DFT-HSE06 predicts that Cu2ZnSnS4 (copper zinc tin sulphide) (I-4, tetragonal) (+1% uniaxial strain parallel to [001]) has a cell volume per atom of 20 Å³/atom. As measured, unstrained Cu2ZnSnS4 (I-4) has a volume of 20.02 Å³/atom (293 K, diffraction).
GFN1-xTB (tight binding) predicts that SnSi3Ge6 (Cm) (at 2 GPa) has a calculated band-gap energy of 0.2 eV.
DFT-PBEsol predicts that TiCoAgCu (P4mm, tetragonal) has a cell volume per atom of 13 Å³/atom.
HSE12s predicts that V6N (P-31m, trigonal) has a DOS within ~0.2 eV of EF of 0.883 states/eV per atom.